{"formula": "C₃H₆N₈", "sg": "P1̄", "case": "-1% biaxial strain in the (001) plane", "xc": "PET-OMat-S+D3(BJ) (machine-learned potential)", "average volume per atom [Å³/atom]": 9, "lab value": "unstrained C3H6N8 (P-1): volume 8.57 Å³/atom (150 K, diffraction)"}
{"formula": "AgAuPd₂Sn₄", "sg": "P3̄m1", "xc": "MACE-MPA-0 (machine-learned potential)", "bulk modulus [GPa]": 73}
{"formula": "MoSe₆Te₂Zr₃", "sg": "P3m1", "case": "at 4.5 GPa", "xc": "TASK", "calculated band gap [eV]": 0.0}
{"formula": "Sn2SSe", "case": "sheet, +0.75% biaxial strain in its plane", "xc": "DFT (PBEsol)", "electron affinity χ [eV]": 3.4}
{"formula": "Ag₃Cu₅", "sg": "Cm", "xc": "EAM (force field)", "average volume per atom [Å³/atom]": 14}
{"formula": "Fe₄Mn₄Pd", "sg": "I4/mmm", "xc": "DFT (PBEsol)", "remark": "doubtful", "formation energy from the elements [eV per atom]": 0.1}
{"formula": "B₂NSb", "case": "isolated sheet", "xc": "DFT-LDA", "ionization energy [eV]": 4.7}
{"formula": "AlSr2NbO6", "sg": "P4/mmm", "case": "P4/mmm order with 67% unlike pairs", "xc": "DFT-LDA", "remark": "doubtful: it includes the strain energy of another functional's geometry", "energy relative to the P4/mmm ordering with 33% unlike pairs [meV per atom]": -14.01}